We ran PET-MAD-S 1.6 (machine-learned potential) on γ-Ge₃N₄ (No. 227) and found that its average volume per atom is 10 A^3/atom. When WVN (No. 8) is calculated with PET-MAD-S 1.6 (machine-learned potential), the lowest optical phonon frequency at Γ (imaginary shown as negative) is 98.03 1/cm. We ran LAK on Ba2TiTaO6 (P4/mmm) (on the lattice of Ba2HfTaO6) and found that its electronic density of states near the Fermi level (within about 0.2 eV) is 0.198 states/eV per atom, its spin polarization P close to the Fermi level is 70.00 % and its highest spin magnetic moment among all atomic sites is 0.648 μB. We ran PBEsol on CuIr₂ (No. 140) and found that its electronic density of states near the Fermi level (within about 0.2 eV) is 1.406 states/eV per atom. When Zr₅CaBa₄O₁₅ (No. 65) is calculated with PBE, the cell parameter a is 5.959 Å, the lattice parameter b is 29.72 Å, the unit-cell parameter c is 4.210 Å, the crystal density is 5.726 g/cc and the average nearest-neighbour interatomic distance is 2.267 Å. We ran r2SCAN on MnCd₄Se₅ (No. 160) (under 2 GPa pressure) and found that its highest spin magnetic moment among all atomic sites is 4.406 μB. When layered perovskite Sr2MoO4 (I4/mmm) (+6.75% shear strain between [001] and [100]) is calculated with PBEsol, the electronic density of states near the Fermi level (within about 0.2 eV) is 0.355 states/eV per atom, the strain energy per atom is 11.96 meV/atom and the tangential stress is 4.096 GPa. When Li2SrTa2Se7 (I4/mmm) is calculated with PBE, the electronic density of states near the Fermi level (within about 0.4 eV) is 0.263 states/eV per atom. When Ge3Si3N8 (C2) (-2.4% biaxial strain in the (010) plane) is calculated with PBE, the computed Eg is 2.9 eV. We ran GFN1-xTB (tight binding) on ordered Ge₀.₅Si₂.₅N₄ (No. 6) (shear strain of +2.25% between the [010] and [001] directions) and found that its CBM effective mass is 0.89 m₀. When PtRuBe₂ (No. 123) (shear strain of +3.6% between the [100] and [001] directions) is calculated with PET-OMAD-S (machine-learned potential), the strain energy per atom is 4.440 meV/atom and the tangential stress is 3.656 GPa. As measured, unstrained Ca3SnO (Pm-3m) has a volume of 22.59 Å³/atom (diffraction). We ran PBEsol on antiperovskite Ca3SnO (Pm-3m) (-1.5% biaxial strain in the (001) plane) and found that its average volume per atom is 21 A^3/atom. When Ni₂Th (No. 227) is calculated with PBEsol, the electronic density of states near the Fermi level (within about 0.2 eV) is 1.002 states/eV per atom, the G_VRH is 47.96 GPa, the aggregate Young's modulus Y (VRH) is 129.9 GPa, the elastic tensor component C11 is 199.4 GPa, the elastic tensor component C12 is 123.3 GPa and the elastic tensor component C44 is 55.99 GPa. We ran LDA on PbOS (P4/nmm) and found that its electronic density of states near the Fermi level (within about 0.2 eV) is 0.731 states/eV per atom. We ran PBEsol on ordered Ge₀.₂₅Si₀.₇₅ (No. 160) and found that its average volume per atom is 21 A^3/atom. When B2 FeCo (biaxial ε∥ = -1%, (001) plane) is calculated with SevenNet-l3i5 (machine-learned potential), the lowest optical phonon frequency at Γ (imaginary shown as negative) is 175.0 1/cm. Experiment gives In0.5Ga0.5N (alloy, wurtzite, P63mc) a band gap of 1.75 eV (film, 295 K, optical absorption). We ran r2SCAN on ordered In₀.₅Ga₀.₅N (No. 156) and found that its computed minimum direct band gap is 0.660 eV. We ran rev-vdW-DF2 on TaSi₃C₄ (No. 6) (under 3 GPa pressure) and found that its average volume per atom is 12 A^3/atom. We ran PBEsol on SnPbBa₂O₆ (No. 123) ((001) in-plane biaxial strain of -2.25%, no out-of-plane cell relaxation) and found that its computed Eg is 0.0 eV. We ran SCAN on ZnSn₂Te₃ (No. 164) (remark: doubtful: it includes the strain energy of another functional's geometry) and found that its E_form is -0.2 eV/atom. In experiments on unstrained SnSe2 (P-3m1), the volume is 25.73 Å³/atom (diffraction). When 4H-SnSe₂ (biaxial ε∥ = -3%, (0001) plane) is calculated with PBE+D3(BJ), the average volume per atom is 25 A^3/atom. When CrNbVN3 (P-62m) is calculated with PET-OMat-S (machine-learned potential), the polycrystalline transverse sound velocity is 4.454 km/s and the Debye temperature derived from elastic moduli is 685.4 K. We ran SevenNet-l3i5 (machine-learned potential) on In3AlGaN2P3 (Cm) (remark: without LO-TO splitting) and found that its highest-frequency Γ mode without LO–TO splitting is 559 1/cm. We ran PBE on Ni₂Pt₂GeSi₃ (No. 6) (biaxial ε∥ = +1%, (010) plane) and found that its electronic density of states near the Fermi level (within about 0.2 eV) is 0.356 states/eV per atom, its strain energy per atom is 1.506 meV/atom and its direction-averaged in-plane stress σip (positive for tension) is 1.794 GPa.